First-principles data

Task: estimate the rev-vdW-DF2 result for tantalum lead selenide (TaPbSe2) (P-6m2, hexagonal) (remark: without LO-TO splitting).
Answer: highest Γ-point phonon frequency 271 cm^-1

Q: What does r²SCAN+SOC give for hafnium tantalum carbide (Hf3TaC4) (R-3m, rhombohedral)?
A: The density of states within about 0.2 eV of the Fermi energy is 0.206 states/eV per atom.

Q: What does DFT (PBE) give for ordered InP0.25As0.75 (I-42m, tetragonal)?
A: The elastic modulus C44 is 35.16 GPa, the Poisson's ratio (Hill) is 0.279, the theoretical Vickers hardness (Hv, empirical model) is 4.008 GPa, the polycrystalline longitudinal sound velocity is 4.096 km s⁻¹, the transverse sound velocity vt of the polycrystalline aggregate is 2.270 km s⁻¹ and the elastic-constant Debye temperature TD is 245.6 K.

Q: What does SevenNet-0 (machine-learned potential) give for ordered Si0.5Sn0.5 (Fm-3m, cubic)?
A: The relative energy E_rel (reference: Cm structure) is 174.2 meV/atom.

Q: What does PET-MAD-S 1.6 (machine-learned potential) give for tantalum carbide (Ta3C2) (P6_3/mmc, hexagonal)?
A: The minimum optical phonon frequency ω_min at the Γ point (imaginary modes negative) is -75.71 cm^-1.

Q: What does WC give for AgNiCuBi (P3m1) (on the lattice of AgAuCuBi) (remark: doubtful)?
A: The average vF is 5.656 10⁵ m/s.

Experimentally, unstrained ScAlO3 (Pnma) has a volume of 9.30 Å³/atom (diffraction).
Task: estimate the DFT (PBE) result for ScAlO3 (R3c) (+1.2% uniaxial strain along [11-20]).
Answer: volume 10.1 Å3/atom

Q: What does vdW-DF-cx give for Ag5Cl4Br (C2/m) (remark: doubtful)?
A: The hole conductivity effective mass (directional harmonic mean) is 0.628 m_0.

Task: estimate the GFN1-xTB (tight binding) result for ordered Sn0.1Si0.4Ge0.5 (I-4m2, tetragonal).
Answer: bulk modulus K 74 GPa

Task: estimate the PBE+D4 result for Ga2AlPAs2 (Imm2, orthorhombic).
Answer: formation enthalpy -0.39 eV atom⁻¹

Q: What does DFT (PBE) give for indium gallium arsenide (InGa2As3) (Imm2, orthorhombic) (+1% equibiaxial strain in (010), other strain components zero)?
A: The energy difference ΔE with respect to the unstrained lattice is 2.003 meV/atom and the ⟨σ∥⟩ (tension positive) is 1.316 GPa.

Q: What does DFT (PBE) give for WAs2O7 (P2_1/c, monoclinic) ((010) biaxial strain, ε = +2.4%)?
A: The CBM effective mass is 1.02 m_0.

Q: What does MACE-MPA-0 (machine-learned potential) give for lead mercury telluride (PbHgTe2) (P4/mmm, tetragonal)?
A: The elastic modulus C44 is 9.36 GPa, the Poisson's ratio (Hill) is 0.327, the polycrystalline longitudinal sound velocity is 2.523 km s⁻¹, the transverse sound velocity vt of the polycrystalline aggregate is 1.280 km s⁻¹ and the elastic-constant Debye temperature TD is 133.0 K.

Task: estimate the r²SCAN+D4 result for ordered In0.75Ga0.25Se (P3m1, trigonal) ((0001) biaxial strain, ε = -2%).
Answer: CBM effective mass 0.13 m_0

Q: What does DFT (PBEsol) give for Pd3Ge (Fm-3m) (at 15 GPa)?
A: The volume is 13.6 Å3/atom.

Q: What does DFT (PBE) give for Mg2LiPd3In2 intermetallic (P-4m2, tetragonal)?
A: The D_calc is 7.279 g/cm3, the average nearest-neighbor distance ⟨dNN⟩ is 2.800 Å, the lattice parameter a is 4.609 Å, the unit cell dimension c is 6.490 Å and the mean distance d_avg of the 8 nearest atoms from the Pd site is 2.813 Å.

Q: What does SCAN give for beryllium sulfide (BeS2) (Cccm, orthorhombic) ((001) biaxial strain, ε = +1.5%)?
A: The CBM effective mass is 0.33 m_0.

Task: estimate the PBE+U result for sodium iron fluoride (NaFeF3) (Cmcm, orthorhombic) (spin-restricted) (remark: doubtful: it includes the strain energy of another functional's geometry).
Answer: energy difference E − E(FM start) 2135 meV per Fe atom

Task: estimate the r²SCAN+rVV10 result for Ge2SbInTe5 (P3m1, trigonal) ((0001) biaxial strain, ε = +2.4%).
Answer: εzz (z normal to the (0001) plane) -3.086 %

Task: estimate the r2SCAN meta-GGA result for lithium titanium chromium oxide (Li4TiCrO6) (C2, monoclinic).
Answer: magnetization M 0.17 μB per atom

In the lab, unstrained Fe3P (I-4) shows a saturation moment per atom of 1.35 μB.
Q: What does DFT (PBEsol) give for schreibersite (Fe3P) (uniaxial [001] strain of -1%)?
A: The magnetization M is 1.30 μB per atom.

In experiments on unstrained KCoF3 (P4/mmm), the ordered moment is 3.33 μB (powder, for Co, neutron diffraction).
Task: estimate the HSEsol result for KCoF3 (P4/mmm) (-2% uniaxial strain along [100]).
Answer: maximum atom-resolved spin moment 2.767 μ_B

Task: estimate the r2SCAN meta-GGA result for V4Cr2O9F3 (Amm2, orthorhombic).
Answer: theoretical k-mesh bandgap (can be wider than the actual bandgap, values under 0.1 eV given as 0) 0.00 eV

Task: estimate the PBEsol+D3 result for ordered Ga0.5Al0.5Sb (P3m1, trigonal).
Answer: elastic-constant Debye temperature TD 267.3 K